Calculated properties

Compound & Symmetry & Method & Remark & Volume [Å³/atom] & measured \\
\hline
BaPd2Au & R-3m & DFT-PBEsol & - & 23.9 & - \\
MgCo$_{5}$Ga$_{4}$ & P4/mmm & DFT-r2SCAN & - & 11.8 & - \\
CuNi2GeO6 & R3 & PET-OMat-S (machine-learned potential) & - & 9.8 & - \\
MnPt$_{4}$Zn$_{3}$ & Pmmm & PET-OMat-S (machine-learned potential) & - & 14.7 & - \\
Ti4SiGeW2C8 & Cm & DFT-r2SCAN & - & 12.5 & - \\
K$_{2}$FeRuS$_{6}$ & R3m & PET-OMat-S (machine-learned potential) & - & 23.5 & - \\
Nb$_{4}$Mn$_{6}$SiGe & P$\bar{3}$m1 & DFT-r2SCAN & - & 13.8 & - \\
cubic BaSnO$_{3}$ & - & DFT-HSE06 & - & 14.0 & volume = 13.87 Å³/atom (diffraction) \\
PtAuB$_{2}$ & F222 & DFT-r2SCAN & - & 14.1 & - \\
AmI2 & P21/c & DFT-PBEsol & - & 37.0 & volume = 41.68 Å³/atom (diffraction) \\
K4AuCuAs2 & C2/m & MACE-MPA-0 (machine-learned potential) & - & 29.2 & - \\
CsRbAs$_{3}$ & Fmmm & PET-MAD-S 1.6 (machine-learned potential) & - & 38.1 & - \\
Ni$_{9}$Ga$_{3}$B$_{2}$C & P$\bar{3}$m1 & DFT-PBEsol & - & 10.6 & - \\
TlI$_{3}$ & Pnma & DFT-PBEsol & - & 38.2 & - \\
SrAgO$_{2}$ & P4/mmm & HSEsol & - & 14.3 & - \\
Ga$_{4}$B$_{2}$N$_{4}$AsP & Cm & SevenNet-0 (machine-learned potential) & - & 12.3 & - \\
NbWMo & C2/m & DFT-r2SCAN & - & 16.4 & - \\
Zr5NbB5 & C2/m & DFT-PBEsol & - & 14.9 & - \\
Ba$_{3}$SrCu$_{2}$O$_{6}$ & C2 & DFT-PBEsol & doubtful: it relaxed to a cell whose proportions differ from the given one's by over 8% & 16.0 & - \\
SnGe4S2Se3 & R3m & DFT-PBEsol & - & 21.7 & - \\
Mn3Ir3Co3Pb2Si & Imm2 & DFT-HSE06 & - & 14.8 & - \\
K$_{2}$Cd$_{2}$F$_{2}$Br$_{3}$Cl & Pm & DFT-PBEsol & - & 27.7 & - \\
Al$_{3}$N$_{2}$P & Cmc2$_{1}$ & DFT-r2SCAN & - & 13.0 & - \\
scheelite-type BaMoO$_{4}$ & I4$_{1}$/a & r2SCAN+rVV10 & - & 16.5 & volume = 16.67 Å³/atom (298 K, diffraction) \\